Computed values

With HSE06 hybrid DFT, we obtain for Cu2HgPbSe4 (I-42m) an atomic volume of 26 Å3/atom. With DFT (PBEsol), we obtain for LiScPb2O6 (R3) a bulk modulus B of 104 GPa. Calculations on monoclinic Zn2CdHgS3Se (#6) (+2.4% biaxial strain in the (001) plane, other dimensions held) with Stillinger-Weber (force field) yield an E(ε) − E(0) of 13.40 meV per atom and a direction-averaged in-plane stress σip (positive for tension) of 3.734 GPa. With AM05, we obtain for orthorhombic NbMo (#74) an atomic volume of 16 Å3/atom. With r2SCAN meta-GGA, we obtain for tetragonal Mn3Ge (I4/mmm) (remark: not the ground state; doubtful) a lattice parameter a of 3.677 Å, a lattice constant c of 7.338 Å, a theoretical density of 7.948 g cm⁻³ and a ⟨dNN⟩ of 2.597 Å. Measurements on Mn3Ge (I4/mmm) find a = 3.816, c = 7.261 Å (tetragonal D0_22 Heusler). Calculations on tetragonal nickel gallium sulfide (NiGa2S4) (#82) with PBEsol+DMFT yield a calculated band-gap energy of 2.2 eV. Measurements on NiGa2S4 (trigonal layered, P-3m1) find an optical gap of 1.5 eV (single crystal, reflectance with Kramers-Kronig analysis). Calculations on tetragonal ZrZnPb2 (#123) (at 1.5 GPa) with DFT (PBEsol) yield a softest optical mode frequency at q = 0 (negative if unstable) of 57.38 cm⁻¹. With PET-MAD-S 1.6 (machine-learned potential), we obtain for orthorhombic MgCdZnS3 (#44) a softest optical mode frequency at q = 0 (negative if unstable) of 59.90 cm⁻¹, a mean κ_lat (T = 300 K) of 10.33 W m⁻¹ K⁻¹ and a directionally averaged lattice thermal conductivity at 300 K without isotope scattering of 10.72 W m⁻¹ K⁻¹. Calculations on monoclinic Na2Ga2SSe3 (#5) with mTASK yield an electron band mass of 0.68 m0. With HSE06 hybrid DFT, we obtain for orthorhombic LiNaNb2O6 (#25) a calculated band-gap energy of 3.3 eV. Calculations on fluorite-type LaH2 (Fm-3m) with PBEsol+SOC yield an average DOS within approximately ±0.4 eV of the Fermi level of 0.319 states/eV per atom. Calculations on rutile tin dioxide (-4.5% uniaxial strain along [110]) with HSE06 hybrid DFT yield a calculated lowest direct band-gap energy E_dir of 3.062 eV. In the lab, unstrained SnO2 (rutile, P42/mnm) shows a band gap of 3.7 eV. Calculations on trigonal YScCu2Ge2 (#156) with DFT (PBEsol) yield a formation energy of -0.7 eV per atom. Calculations on BeZn3Se4 (Pm) with HSE06 hybrid DFT (remark: doubtful: it includes the strain energy of another functional's geometry) yield a formation energy of -0.9 eV per atom. Calculations on tetragonal ScVSi (#129) with MACE-MPA-0 (machine-learned potential) yield a maximum zone-centre vibrational frequency of the computational cell of 317.9 cm⁻¹. Calculations on tetragonal CuInSiS4 (#82) (on the lattice of CuInSiSe4) with r2SCAN meta-GGA yield a softest optical mode frequency at q = 0 (negative if unstable) of 68.76 cm⁻¹, a direction-averaged optical dielectric constant of 6.274 and a zero-frequency electronic refractive index (directional average) of 2.505. Calculations on BaPdSb (P-6m2) with HSE06 hybrid DFT yield an atomic volume of 30 Å3/atom. With DFT-LDA, we obtain for orthorhombic CaLaIrNi (#38) a formation energy of -0.4 eV per atom. With r2SCAN meta-GGA, we obtain for tetragonal TiNbGa6 (#123) (on the lattice of TiNbAl6) an average DOS within approximately ±0.2 eV of the Fermi level of 0.245 states/eV per atom. With PET-MAD-S 1.6 (machine-learned potential), we obtain for monoclinic InGaAl2N3P (#6) a formation energy of -0.6 eV per atom. With r²SCAN+D3(BJ), we obtain for β-beryllium oxide a softest optical mode frequency at q = 0 (negative if unstable) of 185.5 cm⁻¹, a direction-averaged optical dielectric constant of 2.888, a zero-frequency electronic refractive index (directional average) of 1.699 and a birefringence Δn (ne − no) of -0.014. Experiment gives BeO (P63mc) an electronic permittivity of 2.9 (square of refractive index) and a size of the birefringence of 0.014 (single crystal). Experiment gives BeO (bromellite (wurtzite type), P63mc) a refractive index of 1.719 (at 589 nm). With HSE06 hybrid DFT, we obtain for triclinic BaPtSe6 (#2) an electron band mass of 0.48 m0. With PET-MAD-S 1.6 (machine-learned potential), we obtain for CuAuSn (R-3m) an atomic volume of 19 Å3/atom. With evGW0@PBEsol, we obtain for tetragonal AgZn2AlS4 (#121) a calculated band-gap energy of 3.2 eV.